{"formula": "Cu3Rh2(0001)", "sg": "R-3m", "xc": "DFT (r2SCAN)", "adsorption energy of H by r2SCAN [eV]": -0.47, "adsorption energy of S by r2SCAN [eV]": -1.731, "adsorption energy of H less that of S by r2SCAN [eV]": 1.26}
{"formula": "Be3SiZr2(110)", "sg": "Fmmm", "xc": "DFT (r2SCAN)", "work function [eV]": 4.04}
{"formula": "SSeSi", "sg": "P21/c", "xc": "optB86b-vdW", "volume [Å³ per atom]": 24.9}
{"formula": "CsSc(SeO3)2", "sg": "P63mc", "xc": "r2SCAN+rVV10", "volume [Å³ per atom]": 16.9, "measured": "CsSc(SeO3)2 (Pnma): volume = 17.12 Å³/atom (298 K, diffraction)"}
{"formula": "Ca2IrNiO6", "sg": "P21/c", "case": "neutral O vacancy (V_O), oxygen chemical potential at its upper limit", "xc": "DFT (r2SCAN)", "formation energy [eV]": 3.25}
{"formula": "As10Cl8Mn7O18", "sg": "P-1", "xc": "r2SCAN+U+rVV10", "shear modulus [GPa]": 9, "Young's modulus [GPa]": 24}
{"formula": "GdTe3", "sg": "Cmcm", "xc": "optB86b-vdW", "formation energy [eV per atom]": -0.99, "measured": "formation enthalpy = -385.9 kJ/mol (298 K, EMF of concentration cells against a GdTe electrode)"}
{"formula": "Ag2AlGaSe4", "sg": "I-4", "xc": "r2SCAN+rVV10", "density [g/cm³]": 5.35, "energy above competing phases [meV/atom]": 1, "cohesive energy [eV/atom]": 3.60}
{"formula": "GeNa2O6Te", "sg": "R3", "xc": "DFT (r2SCAN)", "hole self-trapping energy [eV]": 1.016, "depth of the self-trapped hole's level [eV]": 2.75}
{"formula": "Cd3Sc(0001)", "sg": "P63/mmc", "xc": "r2SCAN+rVV10", "work function [eV]": 4.03}
{"formula": "MgPd2Sb", "sg": "Fm-3m", "xc": "DFT (r2SCAN)", "formation energy [eV per atom]": -0.59}
{"formula": "N2O3Zr3", "sg": "Cmcm", "xc": "r2SCAN+rVV10", "formation energy [eV per atom]": -2.94}
{"formula": "Ag5S4Sb", "sg": "Cmc21", "xc": "DFT (r2SCAN)", "formation energy [eV per atom]": -0.18}
{"formula": "Ga24Nb7Ti", "sg": "P4/mmm", "xc": "DFT (r2SCAN)", "net magnetic moment [μB per atom]": 0.00}
{"formula": "Ag6Au3Cd2", "sg": "P-1", "case": "(103) surface", "xc": "DFT (r2SCAN)", "surface energy [J/m²]": 0.87}
{"formula": "Ca8In16O31Se", "sg": "R3m", "xc": "r2SCANh", "volume [Å³ per atom]": 14.3}
{"formula": "Ba3V2O8", "sg": "R-3m", "case": "(0001) surface", "xc": "DFT (r2SCAN)", "semilocal electron affinity [eV]": 0.57, "semilocal ionisation energy [eV]": 4.76}
{"formula": "Ba2F6Mg", "sg": "I4/mmm", "xc": "DFT (r2SCAN)", "formation energy [eV per atom]": -4.07}
{"formula": "C7Nb10", "sg": "C2/m", "case": "Se as a dilute alloying solute", "xc": "DFT (r2SCAN)", "heat of solution of Se on C's site [eV]": 1.45, "heat of solution of Se on C's site at saturation [eV]": 3.03, "change of volume by one atom of Se on C's site [Å³]": 12.0}
{"formula": "scheelite-type O4PbW", "xc": "DFT (r2SCAN)", "shear modulus [GPa]": 26, "Young's modulus [GPa]": 71}
{"formula": "Nb2O6Ra(001)", "sg": "P21/c", "case": "same facet, different termination", "xc": "DFT (r2SCAN)", "surface energy [J/m²]": 1.25}
{"formula": "Al2Fe3Si4(112)", "sg": "Cmcm", "case": "non-spin-polarized", "xc": "DFT (r2SCAN)", "work function [eV]": 4.53}
{"formula": "CdK2O4Sn", "sg": "Pmn21", "xc": "G0W0@r2SCAN", "calculated band gap by G0W0 [eV]": 3.86}
{"formula": "rock-salt InAs", "sg": "Fm-3m", "case": "interstitial F", "xc": "DFT (r2SCAN)", "volume that one added F atom takes up [Å³]": 30.1, "change of the cell's net moment with one F atom added [μB]": 0.00}